Simulation summary

According to r2SCAN, Er₃CuAl₃Sn₂ in P6̄2m, #189 has a ρ of 7.70 g/cc, a ΔE vs. competing phases of 16 meV atom⁻¹ and a density of states at the Fermi level of 0.36 per eV per atom.
According to r2SCAN, the (131) facet of UFeAl in Amm2, #38 has a surface energy per unit area of 1.48 J m-2.
According to r2SCAN, Sc₃Zr₄N₈ in C2/m, #12 has a shear modulus of 157 GPa and an E of 378 GPa.
According to r2SCAN, interstitial S in Ti4Ge3Si in P21/m has a binding energy of an extra sulfur atom to the host lattice of -2.36 eV, a ΔV on adding one S atom of 19.0 Å³ and a net cell magnetic moment change ΔM for one added S atom of 0.00 Bohr magnetons.
At the r²SCAN+U level, Na₃MoO₄ in Pmn2₁, #31 (remark: the magnetic order is undecided) shows a largest local moment of 0.44 Bohr magnetons, a saturation magnetic polarisation J_s of 0.09 T and a lowest energy among non-FM spin configurations, referenced to FM of 0.0 meV per magnetic atom.
At the r2SCAN level, Gd₅Pt₂Sb in I4/mcm, #140 shows a specific surface energy of the easiest face in its most favourable termination of 0.76 J m-2.
At the r2SCAN level, Ti5Si3 in P63/mcm (remark: metallic, and in good metals electrons carry most of the heat) shows an electronic thermal conductivity κ_e at 300 K estimated using the Wiedemann-Franz law of 16.00 W/mK, an average sound velocity v_m of 5.35 km/s, a highest acoustic velocity v_max over all propagation directions of 8.29 km/s, a lowest elastic wave velocity along any direction of 4.59 km/s, a Z_ac (polycrystalline) of 35.3 MRayl and a Cahill minimum thermal conductivity κ_min at 300 K of 1.25 W/mK.
At the r2SCAN level, Sr₃Cu₂O₆ in I4/mmm, #139 shows a shear modulus of 61 GPa and an E of 156 GPa.
At the r²SCANh level, Sr₃Zr₄Sn(AsO₄)₈ in C2, #5 (spin polarisation off) shows a calculated band gap E_g of 4.56 eV.
According to r2SCAN, the (103) facet of HfNiSi₂ in P4/nmm, #129 (spin polarisation off) has a surface energy per unit area of 1.94 J m-2.
According to r2SCAN, a neutral Cu vacancy (VCu) in copper germanium sulphide (Cu₂GeS₃) in Imm2, #44 (μ_Cu at the Cu-rich limit) has a formation energy of 0.50 eV.
According to G0W0 with the Wannier-Mott model (from r²SCAN), BaCaSi in Pnma (remark: with the binding by the Wannier-Mott model) has a calculated G0W0+BSE optical gap of 0.72 eV and a lowest G₀W₀-BSE excitation energy at Q = 0 of 0.72 eV.
According to r2SCAN, the (201) facet of La₂MgPd₂ in P4/mbm, #127 has a surface energy per unit area of 0.91 J m-2.
At the HSE06 level, BiInS₂ in P2₁/m, #11 shows a calculated band gap E_g of 0.23 eV.
According to r2SCAN, LiEuCu2As2 in P-3m1 has an elongation of the crystal's equilibrium form of 1, an equilibrium crystal shape (ECS) flatness of 1.3, a relative area of the most exposed facet family in the Wulff construction of 50 %, a mean specific surface energy of the Wulff polyhedron of 0.73 J m-2, a formation energy ΔE_f for a 5 nm crystallite of -0.645 eV atom⁻¹ and a Wulff crystal sphericity of 0.88.
According to r²SCAN+D4, trigonal GST147 has a bulk modulus B_0 of 31 GPa.
According to r2SCAN, EuIrGa₃ in Pm3̄m, #221 has a bulk modulus B_0 of 107 GPa.
At the r²SCAN+U+rVV10 level, Cs₂NiO₂ in I4/mmm, #139 shows a calculated minimum direct energy gap of 2.80 eV.
At the r2SCAN level, the (101) surface of YCu9Sn2 in P4/mbm shows a vacuum work function of 4.24 eV.
At the r2SCAN level, cementite-type Pd₃P (spin polarisation off) shows a V/N of 14.7 Å³/atom. Experimentally, Pd3P (Pnma) has a volume of 14.35 Å³/atom (diffraction).
At the HSE06 level, HgCd4S5 in R3m shows a calculated band gap E_g of 1.52 eV.
According to HSE06, Ba₃Si₆O₁₂N₂ in P3̄, #147 has a calculated band gap E_g of 6.35 eV. In experiments on Ba3Si6O12N2 (P-3), the optical gap is 5.25 eV (powder, Tauc plot with exponent 1/2, diffuse reflectance).
According to r2SCAN, the (100) surface of Li2Mn4N3 in P21/c (remark: on the Li side of (100), O next to Li, H to Mn) has an adsorption energy ΔE_ads of H₂O dissociated into neighboring fragments, calculated with r2SCAN of -1.23 eV.
At the RPBE level, the (210) surface of BaGe2 in Pnma shows a RPBE adsorption energy of O of -0.42 eV, a CO adsorption energy (RPBE) of -0.20 eV and a DFT-RPBE adsorption energy of atomic oxygen minus that of CO of -0.22 eV.
According to HSE06, RbCuZrTe₃ in P2₁/m, #11 has a calculated band gap E_g of 0.50 eV.
According to r2SCAN, Ga₁₄AlTiO₂₄ in P1, #1 (remark: the magnetic order is undecided) has a largest local moment of 0.67 Bohr magnetons, a saturation magnetic polarisation J_s of 0.03 T and a lowest energy among non-FM spin configurations, referenced to FM of 0.0 meV per magnetic atom.
At the RPBE level, the (001) facet of ThSiS in I4/mmm, #139 (slab: large) shows a RPBE adsorption energy of O of 1.286 eV.
According to r2SCAN, Sc₁₆O₁₅ in R3̄m, #166 has a ρ of 4.52 g/cc, a ΔE vs. competing phases of 86 meV atom⁻¹, an energy of cohesion of 6.48 eV atom⁻¹ and a density of states at the Fermi level of 0.48 per eV per atom.
According to r²SCAN+rVV10, InGaBr4 in P2/c has a ρ of 4.21 g/cc, a ΔE vs. competing phases of -7 meV atom⁻¹ and an energy of cohesion of 2.83 eV atom⁻¹.
At the r²SCAN, against HSE06's band edges level, the Se interstitial (Seᵢ) in thortveitite-type YDS shows a position of the defect's donor level below E_CBM of 3.78 eV, an acceptor ionization energy of 3.87 eV and a trap depth of the deepest defect level, relative to the nearest band edge of 2.82 eV.
According to r2SCAN, the (011̄8) facet of Ti₃WC₄ in R3̄m, #166 has a vacuum work function of 3.96 eV.
According to r2SCAN, Ta₃Fe₃AlSi₅ in Immm, #71 has a V/N of 13.1 Å³/atom.